Computed values

At the LDA level, alpha-germanium selenide (space group Pnma) shows an ε(0) of 37.8.
According to optB88-vdW, Mg<sub>7</sub>Si<sub>4</sub>O<sub>14</sub>(OH)<sub>2</sub> (space group C2) has a rigidity modulus μ of the isotropic aggregate of 90.5 GPa, a polycrystalline elastic modulus E of 223 GPa and an aggregate Poisson's ratio of 0.232.
According to r2SCAN+D4, olivine lithium nickel phosphate (remark: without LO-TO splitting) has a top zone-centre optical mode of 1138 cm⁻¹.
According to r2SCAN+D4, BaCoF<sub>4</sub> (space group Cmc2<sub>1</sub>) has a formation energy per atom of -3.25 eV atom⁻¹.
At the DD-r2SCANH with spin-orbit coupling level, double perovskite barium magnesium tungstate (r²SCAN-relaxed geometry) shows a computed smallest direct gap of 5.29 eV.
When TmAu3 (Pmmn) is measured, a = 5.068, b = 6.03, c = 4.93 Å (diffraction, on the paper's own axes). According to vdW-DF2, TmAu3 (space group Pmmn) has an a-axis lattice constant of 5.131 Å, a b-axis lattice constant of 6.589 Å and a c of 5.247 Å.
Measurements on WB (I41/amd) find a = 3.115, c = 16.93 Å (α, MoB type). According to LAK, α-WB (space group I41/amd) has an a-axis lattice constant of 3.151 Å and a c of 16.964 Å.
Measurements on CuFeS2 (I-42d) find a = 5.29, c = 10.422 Å (chalcopyrite, tetragonal, 300 K, powder neutron diffraction). According to PBE+U, chalcopyrite copper iron sulfide has an a-axis lattice constant of 5.255 Å and a c of 11.077 Å.
At the PBE+D3 level, orthoferrite ytterbium ferrite (space group Pnma) shows a formation energy per atom of -2.23 eV atom⁻¹.
Experimentally, Hg3AsS4Cl (P63mc) has an optical gap of 2.41 eV (taken as an indirect gap, at room temperature, from a Tauc plot of absorption, on a single crystal). According to G0W0 from HSE06, Hg<sub>3</sub>AsS<sub>4</sub>Cl (space group P6<sub>3</sub>mc) (r²SCAN-relaxed geometry) has a computed electronic band gap of 2.85 eV.
As measured, LiCoO2 (R-3m) has a shear modulus of 80 GPa (pulse-echo ultrasound), a Young's modulus of 191 GPa (nanoindentation) and a Poisson's ratio of 0.24 (pulse-echo ultrasound). At the revPBE+D3 level, O3-LCO shows a rigidity modulus μ of the isotropic aggregate of 97.7 GPa, a polycrystalline elastic modulus E of 243 GPa, an aggregate Poisson's ratio of 0.244, a C<sub>11</sub> of 364 GPa, a C<sub>12</sub> of 103 GPa and a C<sub>13</sub> of 74.2 GPa.
Measurements on Cd3P2 (P42/nmc) find a formation enthalpy of -27.4 kcal/mol (298 K). At the r2SCAN0 level, alpha-cadmium phosphide (space group P4<sub>2</sub>/nmc) shows a formation energy per atom of -0.19 eV atom⁻¹.
Measurements on NiSi (Pnma) find a = 5.178, b = 3.331 Å (orthorhombic Pnma, Pnma setting, powder XRD, on the paper's own axes). At the r2SCAN+D3 level, MnP-type nickel monosilicide (space group Pnma) shows an a-axis lattice constant of 5.080 Å, a b-axis lattice constant of 3.338 Å and a c of 5.522 Å.
In experiments on CdP4 (P21/c), the volume is 20.67 Å³/atom (diffraction). At the rVV10 level, CdP<sub>4</sub> (cadmium tetraphosphide) (space group P2<sub>1</sub>/c) shows a volume of 21.4 Å³/atom.
According to revPBE+D3, Ti<sub>2</sub>AlC MAX phase (space group P6<sub>3</sub>/mmc) (remark: without LO-TO splitting) has a top zone-centre optical mode of 675 cm⁻¹.
Experimentally, RbBr (Fm-3m) has a bulk modulus of 13.8 GPa. According to PBE+D3, rock-salt rubidium bromide has a K<sub>0</sub> of 14 GPa.
According to optB86b-vdW, spinel Yb<sub>2</sub>CdS<sub>4</sub> (remark: in its own antiferromagnetic order) has a magnetic moment of 0.00 μ_B/atom.
At the r2SCAN-L level, HfAu (space group P4/nmm) shows a volume of 19.6 Å³/atom.
According to rev-vdW-DF2, GaBr<sub>3</sub> (gallium tribromide) (space group P2<sub>1</sub>/c) has a computed smallest direct gap of 2.87 eV.
When CdSe (P63mc) is measured, the refractive index is 2.5 (single crystal, at 10000 nm) and the size of the birefringence is 0.019 (single crystal, positive (ne > no)). According to LDA, wurtzite cadmium selenide (remark: of the electrons alone, at long wavelengths) has a refractive index of 2.86 and a birefringence Δn of 0.00329.
According to r2SCAN+rVV10, matlockite-type bismuth oxide bromide has an atomisation energy per atom of 3.59 eV atom⁻¹.
At the r2SCAN level, pyrochlore neodymium zirconate shows a frequency of the highest optical mode at Γ with LO–TO splitting of 752 cm⁻¹.
When B4C (R-3m) is measured, the refractive index is 3.231 (trigonal, at 589 nm). According to r2SCAN with independent particles and HSE06's gap, at 589 nm, rhombohedral boron carbide (space group R-3m) (r²SCAN-relaxed geometry) has a refractive index of 2.90 and a birefringence Δn of 0.353.
At the revTPSS level, Ba<sub>3</sub>Ta<sub>2</sub>Se<sub>9</sub> (space group P2<sub>1</sub>/c) shows a formation energy per atom of -1.36 eV atom⁻¹.
At the B3LYP level, Cs<sub>2</sub>Hg<sub>6</sub>S<sub>7</sub> (space group P4<sub>2</sub>nm) shows a formation energy per atom of -0.42 eV atom⁻¹.
Experiment gives Cd2SnO4 (Pbam) a volume of 12.51 Å³/atom (diffraction). According to r2SCAN, Cd2SnO4 (space group Pbam) has a volume of 12.7 Å³/atom.
Experimentally, ZnCO3 (R-3c) has a = 4.653 Å (smithsonite). At the HSE06 level, calcite-type zinc carbonate shows an a-axis lattice constant of 4.657 Å and a c of 15.120 Å.
Measurements on CoSb3 (Im-3) find a volume of 23.05 Å³/atom (diffraction). According to r2SCAN, CoSb<sub>3</sub> (cobalt triantimonide) (space group Im-3) has a volume of 23.2 Å³/atom.
As measured, Sn3N4 (Fd-3m) has a band gap of 1.55 eV (γ, spinel). According to rev-vdW-DF2, spinel Sn3N4 (space group Fd-3m) has a computed smallest direct gap of 0.32 eV.
According to HSE06, Sr<sub>2</sub>Bi<sub>2</sub>O<sub>5</sub> (space group Pnma) has a formation energy per atom of -1.96 eV atom⁻¹.
In experiments on K3B6O10Br (R3m), the volume is 13.12 Å³/atom (296 K, diffraction). According to r2SCAN+rVV10, K<sub>3</sub>B<sub>6</sub>O<sub>10</sub>Br (space group R3m) has a volume of 12.8 Å³/atom.
In experiments on MgB2 (P6/mmm), the Debye temperature is 1050 K (fitted between 20 and 50 K, from the heat capacity's T³ term, on a powder). At the r2SCANh level, AlB2-type magnesium diboride (space group P6/mmm) shows a Debye temperature of 1071 K.